CHGNet 0.3.0 (machine-learned potential) gives NiSc₂SnO₆ (P6̄m2, No. 187) a V/N of 12 Å3/atom.

rVV10 predicts that GeSc₂Te₄ (R3̄m, No. 166) has a V/N of 30 Å3/atom.

DFT-PBE predicts that FeB-type TiSi (Pnma) has a V/N of 15 Å3/atom.

DFT-PBEsol predicts that MgZnSe₂ (R3m, No. 160) has a V/N of 24 Å3/atom.

MACE-MPA-0 (machine-learned potential) gives Li7Mg (P-6m2) (+0.8% biaxial strain in the (0001) plane) a V/N of 20 Å3/atom.

PBE+rVV10L predicts that PdNi₃Ge₂Si₂ (Pm, No. 6) has a V/N of 14 Å3/atom.

DFT-PBE gives Ge₁₃Si₃ (Cm, No. 8) (-0.5% uniaxial strain along [010]) a V/N of 23 Å3/atom.

DFT-PBEsol predicts that tetragonal WSi₂ (I4/mmm, No. 139) (+1.2% uniaxial strain along [110]) has a V/N of 13 Å3/atom. In experiments on unstrained WSi2 (I4/mmm), the volume is 13.48 Å³/atom (diffraction).

DFT-PBE predicts that wurtzite AlN (P6₃mc, No. 186) (+0.5% biaxial strain in the (10-10) plane) has a V/N of 11 Å3/atom. Experimentally, unstrained AlN (P63mc) has a volume of 10.43 Å³/atom (diffraction).

SevenNet-l3i5 (machine-learned potential) gives Cu₃Co₂Ni (P4/mmm, No. 123) a V/N of 11 Å3/atom.

MACE-MPA-0 (machine-learned potential) gives Ag₃Zn₃CdSn (Pmm2, No. 25) (+1.6% biaxial strain in the (100) plane) a V/N of 19 Å3/atom.

DFT (LDA) gives SbNbO₄ (Cmmm, No. 65) a V/N of 13 Å3/atom. Experimentally, SbNbO4 (Pna21) has a volume of 13.47 Å³/atom (diffraction).